We ran DFT-HSE06 on substitutional phosphorus on the sulfur site (3-fold site) in Al₅S₈ (#216) (1/32 substitution) and found that its ΔE_sub is -1.0 eV.
When Zn2Ge2P3Sb (C2) is calculated with DFT-HSE06, the bulk modulus K is 73 GPa.
We ran PET-OMAD-S (machine-learned potential) on ordered LiSrAs₀.₇₅P₀.₂₅ (#6) and found that its aggregate shear-wave velocity VS is 2.670 km/s and its Debye temperature derived from elastic moduli is 312.9 K.
When the CrRh₃ (100) surface (#139) (d_slab = 3.7 Å) is calculated with DFT-PBEsol, the mean nearest-neighbour distance is 2.405 Å, the height difference between the highest and lowest nuclei in the film is 2.198 Å and the separation of the closest pair of atoms is 2.374 Å.
We ran DFT-HSE06 on the BiMnO₃ (100) surface (#62) (d_slab = 11.2 Å) and found that its highest spin moment of any atom is 3.526 μ_B.
When the (10-10) surface of LaRu2NiGa4 (R-3m) (3.6 Å film) is calculated with HSE12s (remark: doubtful: it includes the strain energy of another functional's geometry), the surface formation energy is 1.5 J m-2.
When the TiIrCoAl (110) surface (#99) (d_slab = 6.4 Å) is calculated with SG4, the E_vac − EF is 4.7 eV.
When the Pt₂Ni (001) surface (#139) (d_slab = 16.5 Å) is calculated with DFT-PBEsol, the E_vac − EF is 5.7 eV.
When the (110) surface of Rh2Pt3 (I4/mmm) (7.7 Å film) is calculated with HISS, the computed VBM–CBM gap is 0.0 eV.
When substitutional nickel on the vanadium site in CaV₂O₄ (#63) (1/12 substitution) is calculated with DFT-r2SCAN (remark: doubtful), the ΔE_sub is 2.3 eV.
When substitutional bismuth on the titanium site (3-fold site) in ordered TiMoS₃.₅Te₀.₅ (#156) (1/8 substitution) is calculated with HSE12s (remark: doubtful), the net magnetic moment of the simulation cell (spin only) is 1.866 μ_B.
We ran SevenNet-0 (machine-learned potential) on the CsLaTe₂ (11-20) surface (#160) (d_slab = 9.3 Å) and found that its surface formation energy is 0.3 J m-2.
When Li₃Hg₂In₃Se₃S₅ (#1) is calculated with DFT-PBEsol, the bulk modulus K is 41 GPa.
We ran PBEsol+DMFT on substitutional gallium on the iron site in Cu₃FeS₄ (#121) (1/4 substitution) and found that its maximum PM-phase persistent d-shell moment is 2.448 μ_B and its highest instantaneous on-site magnetic moment of the d electrons is 2.829 μ_B.
When substitutional tantalum on the lutetium site in thortveitite-type Lu₂Si₂O₇ (Ta doping level: 25%) is calculated with mBEEF, the computed maximum bandgap in the neighbourhood of the Fermi energy is 4.068 eV and the computed gap between the highest occupied and lowest unoccupied levels is 0.603 eV. In the lab, undoped Lu2Si2O7 (C2/m) shows an optical gap of 7.15 eV (10 K, exciton peak in synchrotron VUV luminescence excitation).
We ran DFT-PBEsol on substitutional magnesium on the manganese site in Cu3Au-type MnNi₃ (Mg doping level: 25%) and found that its DOS within ~0.4 eV of EF is 1.201 states/eV per atom, its spin polarization near EF is 8.60 %, its net magnetic moment of the simulation cell (spin only) is 14.56 μ_B and its highest spin moment of any atom is 3.026 μ_B.
We ran DFT-PBEsol on the CaMg₆Zn₆ (10-11) surface (#191) (d_slab = 12.6 Å) and found that its surface formation energy is 0.9 J m-2.
We ran AM05 on Li₉NS₃ (#221) and found that its computed maximum bandgap in the neighbourhood of the Fermi energy is 2.417 eV and its computed gap between the highest occupied and lowest unoccupied levels is 2.417 eV.
We ran WC on substitutional antimony on the bismuth site in LiBaBi (#194) (1/8 substitution) and found that its ΔE_sub is -0.3 eV.
We ran DFT-HSE06 on the V₄Cr₃ (010) surface (#8) (d_slab = 4.3 Å) (remark: doubtful: it includes the strain energy of another functional's geometry) and found that its surface formation energy is 3.3 J m-2.
When a neutral Al-on-Mn antisite in MnPd6Al (P4/mmm) (32-atom cell) is calculated with DFT-r2SCAN, the mean outward NN displacement Δr around the defect is -0.020 Å and the maximum host-atom displacement is 0.027 Å.
When substitutional arsenic on the tin site in In₂SnS (#122) (1/8 substitution) is calculated with DFT-HSE06, the computed gap between the highest occupied and lowest unoccupied levels is 0.000 eV.
We ran TASK on pyrochlore In₂Si₂O₇ and found that its directional harmonic mean hole mass ⟨1/mh*⟩⁻¹ is 1.599 mₑ.
When ordered AlP₀.₂₅Sb₀.₇₅ (#8) is calculated with v2-sregTM, the computed VBM–CBM gap is 0.6 eV.